DFT results

With r2SCAN, we obtain for Mg2CdZnO4 [Pm] a computed smallest direct gap of 1.609 eV. Experimentally, BN (hexagonal (h-BN), P63/mmc) has a smallest direct gap of 6.4 eV (film, 300 K, photocurrent spectroscopy). Calculations on w-BN [P63mc] (biaxially strained by +1.2% in the (0001) plane) with non-SCC DFTB (tight binding) yield a computed smallest direct gap of 8.487 eV.